Calculated properties

formula  space group  case  experiment  functional  remark  result
tetragonal Ge₃Si  P-4m2  +3% axial strain in the [001] direction  -  PBEsol  -  bulk modulus 70 GPa
cubic boron phosphide  -  biaxial ε_∥ = -1.5%, (111) plane  unstrained BP (zinc blende, F-43m): highest zone-centre phonon = 794 cm⁻¹ (300 K, Raman scattering)  PBEsol  without LO-TO splitting  top optical phonon 840 cm-1
anti-CdCl2-type Cs2O  R-3m  at 1.5 GPa  -  PBEsol  without LO-TO splitting  top optical phonon 292 cm-1
ZB indium(III) phosphide  -  -  band gap = 1.34 eV (zincblende, 300 K, direct)  PBE  -  calculated band gap 0.68 eV
trigonal copper dialuminide  P-3m1  -  CuAl2 (I4/mcm): resistivity = 6 μΩ cm; CuAl2 (I4/mcm): resistivity = 6.5 μΩ cm (295 K)  PBEsol  -  resistivity from phonons at 300 K (in the basal plane) 4.598 μΩ cm; resistivity from phonons at 300 K (along c) 9.222 μΩ cm; electron-phonon coupling constant λ 0.285; electrons' mean free path at 300 K 19.19 nm
cubic Mo₃Ag  Pm-3n  -  -  BLYP  -  density of states within about 0.2 eV of the Fermi level 0.905 states/eV per atom
trigonal PdNiSn₂  P-3m1  -  -  PBEsol  without LO-TO splitting  top optical phonon 245 cm-1
hexagonal LuAuGe  P6₃mc  biaxial ε_∥ = +3%, (0001) plane  -  PET-OMAD-S (machine-learned potential)  -  energy relative to the unstrained cell 24.67 meV/atom; mean in-plane stress, positive in tension 6.391 GPa
2H-SnS2  P-3m1  -0.5% biaxial strain in the (0001) plane  -  PBE+D3(BJ)  -  volume 22.4 Å³/atom
CaZn2P2  P-3m1  -1% uniaxial strain along [0001]  -  HSE06@PBE  -  calculated smallest direct gap 1.833 eV
alpha-bismuth  -  under 1 GPa pressure  Bi (R-3m) at ambient pressure: shear modulus = 12 GPa, Young's modulus = 31.9 GPa (isotropic), C11 = 63.7 GPa (single crystal, 295 K), C12 = 24.42 GPa (295 K, quoted from Pace et al.), C33 = 38.2 GPa (single crystal, 295 K); Bi (trigonal, R-3m) at ambient pressure: C13 = 24.7 GPa (single crystal, 298 K, adiabatic)  PET-OMAD-S (machine-learned potential)  -  shear modulus (Hill average) 15.14 GPa; Young's modulus (Hill average) 40.22 GPa; elastic constant C11 67.58 GPa; elastic constant C12 27.68 GPa; elastic constant C13 30.68 GPa; elastic constant C33 44.58 GPa
rhombohedral germanium monotelluride  -  biaxial ε_∥ = +1.6%, (0001) plane  unstrained GeTe (Fm-3m): volume = 27.27 Å³/atom (diffraction)  SCAN  -  volume 26.9 Å³/atom
cubic antiperovskite K₃IO  -  -  -  LDA  -  hole mass (harmonic mean over directions) 1.096 m_e
alpha-Zr  P63/mmc  +1.2% uniaxial strain along [11-20]  unstrained Zr (P63/mmc): volume = 23.28 Å³/atom (diffraction)  r2SCAN  -  volume 23.6 Å³/atom
kotulskite (palladium monotelluride)  P6₃/mmc  biaxial ε_∥ = -0.75%, (0001) plane  -  PET-MAD-S 1.6 (machine-learned potential)  -  energy relative to the unstrained cell 0.782 meV/atom; mean in-plane stress, positive in tension -0.634 GPa
tetragonal calcium acetylide  -  +3% strain along [110], no Poisson relaxation  -  PET-OMat-S (machine-learned potential)  -  energy relative to the unstrained cell 3.836 meV/atom; uniaxial stress, positive in tension 2.455 GPa
alpha-titanium  -  -2.4% biaxial strain parallel to (0001), zero out-of-plane strain  -  SevenNet-l3i5 (machine-learned potential)  -  energy relative to the unstrained cell 15.89 meV/atom; mean in-plane stress, positive in tension -6.353 GPa
zinc-blende AlP  F-43m  +1% biaxial strain in the (001) plane  -  GFN1-xTB (tight binding)  -  energy relative to the unstrained cell 1.336 meV/atom; mean in-plane stress, positive in tension 0.964 GPa
trigonal AlTiCN  P3m1  -  -  LAK  doubtful: it includes the strain energy of another functional's geometry  energy of formation -0.91 eV/atom
tetragonal Rb₂ICl  P4/mmm  -  -  PBEsol  -  density 3.236 g/cm³; mean distance to the nearest neighbour 3.496 Å; mean distance from Cl to its 6 nearest neighbours 3.497 Å; mean distance from I to its 6 nearest neighbours 3.497 Å
hexagonal lithium phosphide  -  biaxial ε_∥ = +0.5%, (11-20) plane  -  PET-OMat-S (machine-learned potential)  -  energy relative to the unstrained cell 0.231 meV/atom; mean in-plane stress, positive in tension 0.505 GPa
CdCl2  R-3m  -1.2% biaxial strain in the (0001) plane  -  PBE+D3(BJ)  -  lowest optical phonon at the zone centre (negative if imaginary) 125.7 cm⁻¹; mean lattice thermal conductivity at 300 K 2.598 W/(m K); lattice thermal conductivity across the c axis at 300 K 3.463 W/(m K); mean lattice thermal conductivity at 300 K with a single isotope of each element 2.617 W/(m K)
Nb2VB6  R-3m  -  -  PET-OMAD-S (machine-learned potential)  -  volume 8.7 Å³/atom
zinc-blende ZnS  F-43m  +2.4% biaxial strain in the (001) plane  -  LDA  -  lowest optical phonon at the zone centre (negative if imaginary) 281.9 cm⁻¹
rutile SnO2  P42/mnm  -1% biaxial strain in the (001) plane  unstrained SnO2 (P42/mnm): volume = 11.91 Å³/atom (diffraction)  revTPSS  -  volume 12.3 Å³/atom
cubic lithia  Fm-3m  -  bulk modulus = 90 GPa (anti-fluorite)  LDA  -  bulk modulus 94 GPa
hexagonal BeTaSi  P6₃/mmc  -  -  PBEsol  -  elastic constant C33 320.6 GPa; elastic constant C44 137.8 GPa; Poisson's ratio (Hill average) 0.232; longitudinal speed of sound in a polycrystal 6.112 km/s; transverse speed of sound in a polycrystal 3.609 km/s; elastic Debye temperature 511.6 K
YB6  Pm-3m  at 7.5 GPa  YB6 (hexaboride, Pm-3m) at ambient pressure: electron–phonon coupling constant = 0.9 (single crystal, tunnelling, tunneling spectroscopy)  PBEsol  -  electron-phonon coupling constant λ 0.944; electrons' mean free path at 300 K 4.203 nm
AgMo  P4/nmm  -  -  MS2  -  energy of formation 0.43 eV/atom
L12 Pt₃Sn  Pm-3m  -  -  PBEsol  -  bulk modulus 231 GPa
NbAlC2  P3m1  -  -  r2SCAN  -  calculated band gap 0.00 eV
cubic copper vanadium selenide  P-43m  -  -  PBE  -  mean electron mass 1.59 m_e